Simulation summary

With PW91, we obtain for Sn [Fm-3m] a calculated energy gap of 0.00 eV. In experiments on Sn (α (gray tin), Fd-3m), the band gap is 0.0 eV (zero-gap).

Calculations on K3TaNb2O9 [Cm, #8] (+2% equibiaxial strain in (100), other strain components zero) with DFT-PBE yield a me* of 0.75 m_0.

With DFT-r2SCAN, we obtain for PtCu5 [Cmmm] (+1% uniaxial strain along [001]) a V/N of 12.2 A^3/atom.

Calculations on hcp Pd [P6_3/mmc, #194] with DFT (LDA) yield a V/N of 14.3 A^3/atom. When Pd (Fm-3m) is measured, the volume is 14.75 Å³/atom (diffraction).

Calculations on CdCuO2 [P4/mmm, #123] with DFT-PBE yield a V/N of 12.0 A^3/atom.

With DFT-PBE, we obtain for CoCrF4 [Cmmm, #65] a ρ of 4.255 g/cm³, a mean NN distance of 2.015 Å, a cell length a of 6.603 Å, a cell length b of 6.698 Å, a unit cell dimension c of 3.299 Å and an average distance from the Cr site to its 6 nearest neighbors of 2.043 Å.

With PW91, we obtain for cubic LaAlO3 (-0.8% [111] uniaxial strain) a V/N of 11.0 A^3/atom. As measured, unstrained LaAlO3 (Pm-3m) has a volume of 11.11 Å³/atom (diffraction).

Calculations on TiMoSi4 [F222, #22] with DFT-PBE yield a V/N of 13.9 A^3/atom.

With DFT-PBEsol, we obtain for an atomically thin sheet of ZrSe2 (lattice parameters set to PtSe2 values) a calculated minimum vertical band gap of 1.034 eV.

Calculations on ZnTe2O5 [Pbcn, #60] with DFT-HSE06 yield a calculated minimum vertical band gap of 3.317 eV.

Calculations on ordered In0.75Ga0.25Te [I422, #97] with DFT-PBEsol yield a V/N of 29.4 A^3/atom.

Calculations on cubic SrSnO3 with DFT-PBE yield a V/N of 13.8 A^3/atom. In the lab, SrSnO3 (Pnma) shows a volume of 13.13 Å³/atom (diffraction).

Calculations on EuSrNF [R3m, #160] with SevenNet-0 (machine-learned potential) yield a formation energy per atom of -1.95 eV atom⁻¹.

Calculations on PbCdS2 [P4/mmm] with DFT-PBEsol yield a density of states within about 0.2 eV of the Fermi energy of 0.139 states/eV per atom, a modulus of rigidity (Hill average) of 31.16 GPa, an isotropic Young's modulus in the Voigt–Reuss–Hill (VRH) scheme of 81.02 GPa, an elastic constant C11 of 106.6 GPa, an elastic constant C12 of 65.56 GPa and an elastic constant C13 of 30.12 GPa.

Calculations on ordered Sn0.5Ge0.5 [P6_3mc, #186] with WC yield a formation energy per atom of 0.04 eV atom⁻¹.

With HSE06@PBE, we obtain for Ruddlesden-Popper Sr2ZrO4 [I4/mmm] (at 8 GPa) a calculated energy gap of 5.19 eV.

With SCAN, we obtain for TaNiAl2 [I-4m2, #119] (-3% [001] uniaxial strain) a density of states within about 0.2 eV of the Fermi energy of 0.742 states/eV per atom and a mean carrier speed at the Fermi energy of 3.302 10⁵ m/s.

With GFN1-xTB (tight binding), we obtain for VN [P6_3/mmc, #194] (-3% (0001) biaxial strain) (remark: without LO-TO splitting) a top zone-centre optical mode of 399 cm-1.

Calculations on ordered Hf0.5Ti0.5GeO4 [Pm, #6] (+1.6% [010] uniaxial strain) with MACE-MPA-0 (machine-learned potential) (remark: doubtful) yield a V/N of 17.4 A^3/atom.

Calculations on InNbS4 [Cmmm, #65] (under 4 GPa) with DFT-PBE yield a cell length a of 8.316 Å, a cell length b of 8.694 Å, a unit cell dimension c of 3.607 Å, a ρ of 4.279 g/cm³, a mean NN distance of 2.441 Å and a minimum distance from In to its nearest neighbors of 2.504 Å.

With RPBE, we obtain for B1 RbCl a calculated energy gap of 4.87 eV. When it is measured, the band gap is 8.2 eV (rocksalt, 80 K, direct, Γ15(3/2)-Γ1 interband threshold, optical absorption).

With DFT-r2SCAN, we obtain for RuSi2 [Fm-3m, #225] (lattice parameters set to NiSi2 values) a density of states within about 0.2 eV of the Fermi energy of 0.587 states/eV per atom and a mean carrier speed at the Fermi energy of 6.597 10⁵ m/s.

Calculations on Sc2O3 [R-3c, #167] (+1% [0001] uniaxial strain) with DFT-PBEsol yield a calculated energy gap of 4.19 eV. Measurements on unstrained Sc2O3 (Ia-3) find a band gap of 6.3 eV.

With DFT-PBEsol, we obtain for Si2CGe [I-42d, #122] (+1.5% equibiaxial strain in (100), other strain components zero) a calculated energy gap of 0.42 eV.